Calculated properties

* Cu3AsP [P-3m1]: r²SCAN+rVV10 volume 15 Å³ per atom
* ErY3Cu4Ge4 [P6_3mc]: DFT-r2SCAN volume 19 Å³ per atom
* Mg2RhH4 [Immm]: DFT-r2SCAN volume 11 Å³ per atom
* CuIn2GeO6 [P21/c]: r²SCAN+rVV10 volume 11 Å³ per atom
* LiHfPtAl [F-43m]: HSEsol volume 15 Å³ per atom
* YMoSe3 [P-1]: r²SCAN+rVV10 volume 24 Å³ per atom
* MgGeS3 [P-1], treated as non-magnetic: r²SCAN+rVV10 volume 22 Å³ per atom
* LaGa3O3 [P21/m]: DFT-r2SCAN volume 19 Å³ per atom
* TiNb [Pm-3m]: DFT-r2SCAN volume 18 Å³ per atom
* InTaN [Pmm2]: DFT-r2SCAN volume 16 Å³ per atom
* PbCrO4 [P21/c]: r²SCAN+rVV10 volume 14 Å³ per atom [measured: volume = 14.62 Å³/atom (diffraction)]
* ScGeS3 [R-3]: r²SCAN+rVV10 volume 22 Å³ per atom
* Sr3WCr2MnCu2 [P-3m1]: DFT-r2SCAN volume 26 Å³ per atom
* Mg2NiO3 [P-3m1]: r²SCAN+U volume 9 Å³ per atom
* Cu2SnTaTe5 [C2]: r²SCAN+rVV10 volume 32 Å³ per atom
* InMoO3 [R-3]: r²SCAN+U volume 12 Å³ per atom